P4V [C2/c], -2.4% biaxial strain parallel to (100), zero out-of-plane strain by HSE06 hybrid DFT (remark: without LO-TO splitting) → highest zone-center phonon frequency 545 cm⁻¹
InIrMgZr [F-43m] by HSE06 hybrid DFT → theoretical band gap 1.13 eV
Ra2ZnTeO6 [Fm-3m] by HISS (remark: without LO-TO splitting) → highest zone-center phonon frequency 734 cm⁻¹
Al2KNbO6 [R3] by HSE06+BSE → binding energy of the lowest direct exciton 1.133 eV, energy of the lowest bright exciton 3.769 eV, refractive index at 589 nm with excitons 2.120
Cd5MgS2Te4 [P3m1] by HISS → elastic Debye temperature 188.1 K
Fe2Si [P-3m1], ε_biax = +0.5% in the (0001) plane by SevenNet-l3i5 (machine-learned potential) (remark: without LO-TO splitting) → highest zone-center phonon frequency 342 cm⁻¹
Mo2RhPt [Pmmm] by DFT (PBEsol) (remark: without LO-TO splitting) → highest zone-center phonon frequency 227 cm⁻¹
Ba3MgO [Pm-3m] by DFT-LDA (remark: without LO-TO splitting) → highest zone-center phonon frequency 142 cm⁻¹
Ca3GaN [Pm-3m] by DFT (PBEsol) → volume 22.3 Å³ per atom
Cs4BaSr3Bi4 [I-42m], +0.8% biaxial strain in the (001) plane by r2SCANh → theoretical smallest direct gap 1.505 eV
CaCuLa2 [P4/mmm] by mBEEF → volume 32.8 Å³ per atom
SiGe3O8 [C2/m] by r2SCAN meta-GGA → mean distance from the Si site to its 6 nearest neighbours 1.798 Å
Al4AsNP2 [Pmm2] by DFT (PBEsol) (remark: doubtful) → static dielectric constant 12.9
CdS2Sn [R-3m] by HSE06 hybrid DFT → volume 22.4 Å³ per atom
MoPt6Ti [P4/mmm] by PET-OMat-S (machine-learned potential) → volume 15.5 Å³ per atom
Pb2Ru [I4/mcm], under 4.5 GPa by OFR2 → density of states within about 0.2 eV of the Fermi level 0.811 states/eV per atom
BiInSb2Te6 [Imm2] by r2SCAN meta-GGA → formation energy -0.09 eV per atom
GaLiO2 [I-42d] by PET-OMAD-S (machine-learned potential) → mean lattice thermal conductivity at 300 K 21.45 W/(m K), lattice thermal conductivity across the c axis at 300 K 18.74 W/(m K), lattice thermal conductivity along the c axis at 300 K 26.88 W/(m K), mean lattice thermal conductivity at 300 K with a single isotope of each element 21.99 W/(m K) [lab value: GaLiO2 (Pna21): thermal conductivity 17 W/(m K) (single crystal, 295 K, 3-omega)]
monoclinic O3W [P21/c] by r2SCAN meta-GGA (remark: doubtful: the cells may differ in a second way, such as a distortion that only some of them made, so their differences needn't come from the stated change; without LO-TO splitting) → highest zone-center phonon frequency 1077 cm⁻¹
LaAlTe2 [Pm] by DFT (PBEsol) (remark: without LO-TO splitting) → highest zone-center phonon frequency 279 cm⁻¹
half-Heusler GaPtTa, [110] axis strained uniaxially by -2% by DFT (PBEsol) → volume 17.8 Å³ per atom
K2LiSb [R3m] by DFT (PBEsol) (remark: doubtful) → static dielectric constant 11.9
Ti4WCo3 [P4/mmm] by EAM (force field) → elastic constant C44 91.72 GPa, Poisson's ratio (Hill average) 0.346, longitudinal speed of sound in a polycrystal 5.270 km/s, transverse speed of sound in a polycrystal 2.557 km/s, elastic Debye temperature 347.4 K
Al3AsGaN2P [Cm] by vdW-DF-cx (remark: doubtful: it includes the strain energy of another functional's geometry) → energy of mixing from Al3GaN2As2 and Al3GaN2P2 in the Cmm2 structure 4.336 meV/atom
Mn2CoGe [F-43m], -3% biaxial strain in the (001) plane, other dimensions held by DFT (PBEsol) → net magnetic moment 0.75 μB per atom [lab value: unstrained Mn2CoGe (F-43m): saturation moment per atom 0.7475 μB (polycrystal, 5 K, SQUID)]
Mo2PtW [P4/mmm] by DFT (PBEsol) (remark: without LO-TO splitting) → highest zone-center phonon frequency 234 cm⁻¹
BaMg2O3 [Immm], under 12 GPa by r2SCAN meta-GGA → theoretical band gap 3.73 eV
Ga2O4Sr [C2], at the lattice parameters of SrAl2O4 by DD-RSH-CAM → theoretical smallest direct gap 6.925 eV
Mg2Cd3HgTe6 [P3m1] by PET-OMat-S (machine-learned potential) → bulk modulus 35 GPa
MgNiPt2 [Cmmm] by r2SCAN+rVV10 → formation energy -0.50 eV per atom
BaINaO6Sr [R3] by DFT (PBEsol) (remark: without LO-TO splitting) → highest zone-center phonon frequency 656 cm⁻¹
CaCu2Se4Si [I-42m] by r2SCAN meta-GGA → formation energy -0.80 eV per atom